HSE06 gives YPo (#194) a calculated electronic band gap of 0.00 eV.
r²SCAN gives AgCd2AlSe4 (I-42m) a calculated electronic band gap of 1.29 eV.
BEEF-vdW predicts that TaMo3S7Te (#156) has a calculated electronic band gap of 0.00 eV.
HSE06 predicts that ZrNbCu2Sn4 (#8) (at 16 GPa) has a calculated electronic band gap of 0.00 eV.
PBEsol+D3(BJ) predicts that LiTePSe (#160) has a calculated electronic band gap of 0.17 eV.
PBEsol predicts that TiNb2Mo3 (#65) (-0.75% biaxial strain in the (010) plane) has a calculated electronic band gap of 0.00 eV.
HSE06 gives Hg3Cd3SSe5 (P3m1) a calculated electronic band gap of 0.55 eV.
HSE06 predicts that Mg2SnZnSe4 (C2/m) has a calculated electronic band gap of 0.47 eV.
LDA (VWN) gives TiNbCo4Ag2 (#115) a calculated electronic band gap of 0.00 eV.
HSE06 predicts that NiAl7 (I4/mmm) has a calculated electronic band gap of 0.00 eV.
HSE06+D3(BJ) predicts that C18H4Cl4As4S4 (P-1) (+1.5% uniaxial strain along [001]) has a calculated electronic band gap of 1.48 eV.
r²SCAN gives BaZrN2 (#166) (+0.8% biaxial strain in the (10-10) plane) a calculated electronic band gap of 0.00 eV. When unstrained BaZrN2 (P4/nmm) is measured, the band gap is 1.97 eV (polycrystal, optical absorption edge).
HSE06 gives InNbO4 (#13) (-0.8% uniaxial strain along [100]) a calculated electronic band gap of 4.83 eV.
rev-vdW-DF2 predicts that Al5NAs2Bi2 (R3m) (on the lattice of Al5NAs2Sb2) has a calculated electronic band gap of 0.00 eV.
PBEsol gives ScBiO3 (#12) a calculated electronic band gap of 2.20 eV.
AM05 predicts that YZnIn (#187) has a calculated electronic band gap of 0.00 eV.
r²SCAN gives MoCoPt2 (P4/mmm) a calculated electronic band gap of 0.00 eV.
HSE06 predicts that Mg3Cd2ZnSe6 (#156) (on the lattice of Mg3Cd2ZnS6) has a calculated electronic band gap of 2.46 eV.
HSE06 gives In6O3N2 (#12) a calculated electronic band gap of 0.00 eV.
rev-vdW-DF2 predicts that Sr2SnI6 (#166) has a calculated electronic band gap of 1.86 eV.
HISS gives Ti3TaCo4Si4 (#25) (on the lattice of Ti3TaCo4Al4) a calculated electronic band gap of 0.00 eV.
WC predicts that ordered Rb0.5Li0.5HBrCl (#5) (+2.4% uniaxial strain along [010]) has a calculated electronic band gap of 4.54 eV.
HSE06 gives Y4S3O4 (#38) (at 4.5 GPa) a calculated electronic band gap of 3.28 eV.
SOGGA11 gives TaRu4 (#87) a calculated electronic band gap of 0.00 eV.